Computed values

crystal; space group; case; experiment; method; remark; result
Ir2PtAl3; P4/mmm; -; -; SevenNet-l3i5 (machine-learned potential); -; lowest ω_opt(Γ) (< 0 if imaginary) 34.85 1/cm
InAl7P2As6; Pm; -; -; PET-OMAD-S (machine-learned potential); -; "GH 35.22 GPa; Young's modulus (Voigt–Reuss–Hill average) 90.29 GPa; Poisson's ratio (Voigt–Reuss–Hill average) 0.282; empirically estimated Vickers hardness 5.319 GPa; polycrystalline longitudinal sound velocity 5.594 km/s; vt (polycrystal) 3.084 km/s"
CsClF6; R-3m; -; -; r2SCAN; -; median optical excitation energy 7.172 eV
B2 MnPd; -; -2% (111) biaxial strain; unstrained MnPd (CuAuI type, P4/mmm): ordered moment 4.4 μB (for Mn, 298 K, neutron diffraction); r2SCAN; not the ground state; "D(E) averaged from about 0.2 eV below to about 0.2 eV above EF 0.501 states/eV per atom; spin polarisation near the Fermi level -46.17 %; maximum site-projected spin moment 4.122 Bohr magnetons; ΔE vs. the undeformed cell 10.31 meV per atom; average in-plane normal stress (+ tensile, − compressive) -5.712 GPa"
FeCo2Ni; I-4m2; +1.6% (001) biaxial strain; -; PBEsol; -; out-of-plane strain ε⊥ for the (001) orientation -1.981 %
Sc4Al3N7; R3m; -; -; PBEsol; -; formation energy -1.69 eV per atom
Ag4HF3; Pm-3m; -; -; HSE06; -; computed min. direct gap 2.009 eV
UCo2Ge2; I4/mmm; +0.8% (001) biaxial strain; unstrained UCo2Ge2 (I4/mmm): volume 15.81 Å³/atom (diffraction); PBEsol; -; V/N 15.2 Å3/atom
AuCl3; P2_1/c; -; -; r2SCAN+D3(BJ); -; electron effective mass m* 1.88 m_e
C11H12FIN4O3; P1; under 2 GPa; -; r2SCAN+D3(BJ); -; lowest ω_opt(Γ) (< 0 if imaginary) 52.19 1/cm
Mg3Hg2S3Te2; I-4m2; -; -; r2SCAN; -; computed min. direct gap 0.829 eV
Sn2TiO4; P42/mbc; +3% uniaxial strain along [110], other dimensions held; -; r2SCAN; -; electron effective mass m* 1.26 m_e
corundum-type Mg4Ta2O9; -; -; volume 10.82 Å³/atom (diffraction); r2SCAN; -; V/N 10.7 Å3/atom
BaSCl; C2/m; -; -; DD-RSH-CAM; -; computed min. direct gap 4.399 eV
Sr2YFeO6; Fm-3m; -; -; PBEsol+U; -; maximum site-projected spin moment 2.633 Bohr magnetons
AgAlSe2; P-4m2; -3% (001) biaxial strain; unstrained AgAlSe2 (chalcopyrite, I-42d): density 5.07 g/cm³ (X-ray); HSE06; -; "a-axis lattice constant 3.827 angstrom; lattice parameter c 6.566 angstrom; mass density 5.054 g/cm3; average distance from each atom to its closest neighbor 2.459 angstrom; minimum distance from Al to its nearest neighbors 2.392 angstrom; distance from Al to its farthest first-shell neighbor 2.392 angstrom"
Co2HfZr2S8; C2/m; -; -; PBEsol; -; D(E) averaged from about 0.4 eV below to about 0.4 eV above EF 0.469 states/eV per atom
Ca2TaTiO6; R3; -; -; MACE-MPA-0 (machine-learned potential); -; formation energy -3.18 eV per atom
wurtzite-derived beta-CuGaO2; -; -; -; r2SCAN; -; "onset energy of strong light absorption (abs. coeff. 10/μm) 2.252 eV; spectral reflectance at 589 nm 16.20 %; index of refraction at 589 nm 2.246; k at 589 nm 0.430; index of refraction at 193 nm 1.873; k at 193 nm 0.692"
Mo3Rh2Ni; P-6m2; -; -; RPA@r2SCAN; -; formation energy 0.01 eV per atom
RbBaCl3; R-3; -; -; PET-OMat-S (machine-learned potential); -; "elastic tensor component C44 4.97 GPa; Poisson's ratio (Voigt–Reuss–Hill average) 0.348; polycrystalline longitudinal sound velocity 2.718 km/s; vt (polycrystal) 1.311 km/s; θD^el 127.2 K"
V3Nb3Ge2Si; P-62m; under 5 GPa; -; OFR2; -; "D(E) averaged from about 0.2 eV below to about 0.2 eV above EF 0.529 states/eV per atom; spin polarisation near the Fermi level -30.19 %; maximum site-projected spin moment 1.139 Bohr magnetons"
Ag2LiSbTe4; I-42m; -; -; MACE-MPA-0 (machine-learned potential); -; "GH 7.24 GPa; Young's modulus (Voigt–Reuss–Hill average) 19.88 GPa; elastic tensor component C11 31.31 GPa; elastic tensor component C12 22.81 GPa; elastic tensor component C13 23.78 GPa; elastic tensor component C33 33.06 GPa"
Ru3Pt2Ni; C2/m; -; -; WC; -; D(E) averaged from about 0.2 eV below to about 0.2 eV above EF 1.236 states/eV per atom
Hf4SnS4Se6; P3m1; +1% [1-100] uniaxial strain; -; HSE06; -; computed min. direct gap 1.720 eV
Ba2CdPBi; Cmc2_1; -; -; r2SCAN; doubtful: this method may have relaxed the cell to another structure than the given one; electron effective mass m* 0.57 m_e
Pt3CuZn4; Cmcm; -; -; PET-OMat-S (machine-learned potential); -; B0 156 GPa
Ag2HgGeS2Se2; Fmm2; -; -; MACE-MPA-0+D3(BJ) (machine-learned potential); -; B0 54 GPa
Cd2HgS2Te; Cm; under 2 GPa; -; LDA; -; V/N 25.7 Å3/atom
Rb2SCl4Br2; I4/mmm; -; -; HSE06; -; "computed min. direct gap 2.920 eV; hole eff. mass (directional harmonic avg.) 1.496 m_e; GH 6.41 GPa; Young's modulus (Voigt–Reuss–Hill average) 16.14 GPa; elastic tensor component C11 20.31 GPa; elastic tensor component C12 5.02 GPa"
Y6LuGaO; F-43m; -; -; rMS-RPBEl; -; formation energy -0.66 eV per atom
BaSrScHfO6; F-43m; -; -; SevenNet-0 (machine-learned potential); -; V/N 14.6 Å3/atom